First-principles data

compound, space group, case, functional, remark, result, observed
Eu₂Zn₂GeSn, No. 187, -, PET-OMat-S (machine-learned potential), -, lowest zone-centre optic mode frequency (negative when imaginary) -42.76 cm⁻¹, -
TiMg₈Si₃Se₁₆, No. 6, -, DFT (r2SCAN), -, heat of formation -1.14 eV atom⁻¹, -
zinc-blende boron nitride, -, under biaxial strain of +2% in the (111) plane, DFT-PBEsol, -, lowest zone-centre optic mode frequency (negative when imaginary) 980.1 cm⁻¹; ⟨ε_∞⟩ 4.675; orientationally averaged refractive index in the long-wavelength limit 2.162; signed birefringence (n_ε − n_ω) -0.033, "unstrained BN (F-43m): electronic permittivity 4.5; unstrained BN (cubic, F-43m): refractive index 2.12; unstrained BN (hexagonal layered (hBN), P63/mmc): size of the birefringence 0.9 (single crystal, at 250 nm, optically negative, imaging spectroscopic ellipsometry)"
vysotskite (PdS), P42/m, -1.2% uniaxial strain along [100], r2SCAN0, -, computed E_g 1.62 eV, unstrained PdS (P42/m): band gap 1.6 eV
Co6SnTeSe, I4mm, spins ferromagnetic, DFT-PBEsol, -, a-axis lattice constant 3.695 Å; unit-cell parameter c 18.06 Å; mass density 9.143 g cm⁻³; mean nearest-neighbour distance 2.432 Å, -
ordered SrSe₀.₂₅Te₀.₇₅, No. 65, -1.2% [100] uniaxial strain, MVS, doubtful, electron band mass 0.36 m_0, -
ZnCu₂SiS₂Se₂, No. 42, -, MS2, doubtful, directionally averaged hole effective mass (harmonic mean) 0.483 m_0, -
RhAuO₂, No. 166, [11̄00]–[0001] shear strain: +5.4%, DFT-PBEsol, -, computed E_g 0.27 eV, -
Cr2MoSe4Te2, P3m1, at 4.5 GPa, r2SCAN+rVV10, not the ground state; doubtful, cell volume per atom 19.9 A^3/atom, -
Al₂V₆C, No. 71, -, DFT-PBEsol, -, a-axis lattice constant 5.650 Å; unit cell dimension b 5.877 Å; unit-cell parameter c 6.926 Å; mass density 5.366 g cm⁻³; mean nearest-neighbour distance 2.155 Å, -
SrO₂ (strontium dioxide), No. 15, [010]–[001] shear strain: +2.25%, vdW-DF-cx, doubtful: the differences between the cells may be largely numerical noise or rounding, directionally averaged hole effective mass (harmonic mean) 1.716 m_0, -
Al₂Mg₃P₄, No. 15, pressurized to 6 GPa, DFT (r2SCAN), -, median photon energy hν for optical transitions 5.024 eV, -
Cu₃Ni₅, No. 166, -, DFT (r2SCAN), -, density of states N(E) averaged over approximately E_F ± 0.2 eV 0.889 states/eV per atom; maximum atom-resolved spin moment 0.614 μ_B, -
Rn, No. 225, relaxed from fcc, r2SCAN+D3(BJ), -, cell volume per atom 66.2 A^3/atom, -
ICl₃ (iodine(III) chloride), No. 2, pressurized to 0.5 GPa, mTASK, -, directionally averaged hole effective mass (harmonic mean) 2.244 m_0, -
Pt₂Zr₂Se₅Te₃, No. 156, -, OFR2, -, density of states N(E) averaged over approximately E_F ± 0.4 eV 0.314 states/eV per atom, -